[revTPSS] cubic tantalum cobalt boride (Ta₂Co₆B) [#225]: largest atomic moment = 0.21 μB, magnetisation = 0.11 T, size of the spin polarisation at Fermi level = 83 %, lead of parallel spins over the best other order = 4 meV per magnetic atom
[PBEsol] hexagonal intermetallic YPt₂Sn [#194]: net magnetic moment = 0.00 μB/atom
[r2SCAN+U] orthorhombic Li₂VOF₄ [#63] (remark: the magnetic order is undecided): largest atomic moment = 0.80 μB, magnetisation = 0.13 T, lead of parallel spins over the best other order = 0.0 meV per magnetic atom
[Monte Carlo on r2SCAN's valleys] monoclinic YSbSe₃ [#11], bands: r2scan, direction: fastest, kelvin: 300, field: 100, length: 50: maximum drift velocity of electrons = 0.86 10⁷ cm/s, field at which electrons reach 90% of their maximum velocity = 110 kV/cm, field at the electrons' peak velocity = 150 kV/cm, fall of the electrons' velocity between the field of its maximum and twice that field = 22 %, drift velocity of electrons at 100 kV/cm = 0.72 10⁷ cm/s, mean energy of electrons at 100 kV/cm = 0.091 eV
[PBE0] MgO [Pm-3m] (remark: without LO-TO splitting): highest zone-center phonon frequency = 122 cm-1; vs measured: MgO (rocksalt, Fm-3m): highest zone-centre phonon = 401 cm⁻¹ (powder, IR absorption)
[anisotropic Eliashberg theory in r2SCAN] CrSi2-type TaGe₂: superconducting temperature by anisotropic Eliashberg theory in r2SCAN = 3.0 K; vs measured: superconducting temperature = 1.93 K (C40, bulk specimen)
[r2SCANh, of the electrons alone, at long wavelengths] α-NbO₂ [#88]: birefringence = 0.180, refractive index = 2.747
[r2SCAN+rVV10] Hf2CSb [P63/mmc]: shear modulus = 66 GPa, Young's modulus = 173 GPa
[r2SCAN+rVV10] trigonal Ge₃TeSe₂ [#164]: net magnetic moment = 0.00 μB/atom
[r2SCAN] orthorhombic intermetallic BaNiIn₂ [#63], (112) face, non-spin-polarized: surface energy = 0.69 J/m2
[r2SCAN] L12 Fe₃Ge, (110) face: work function = 4.03 eV
[r2SCAN+rVV10] half-Heusler TiNiSn [#216]: shear modulus = 78 GPa, Young's modulus = 198 GPa; vs measured: shear modulus = 67.5 GPa (half-Heusler, isotropic polycrystal, printed as c44, RUS), Young's modulus = 171.6 GPa